HSE06+D3 gives Zn₅Se₄S [R3m] a calculated minimum direct band gap of 2.55 eV, a ρ of 5.19 g/cm^3 and an E_compound − E_competing phases of 8 meV per atom. As measured, ZnS0.2Se0.8 (P63mc) has a band gap of 2.84 eV (nanostructure, UV-vis absorption edge). PBEsol predicts that a (100)-oriented Ti₄As₃ surface [I4̄3d] has a vacuum work function of 4.17 eV.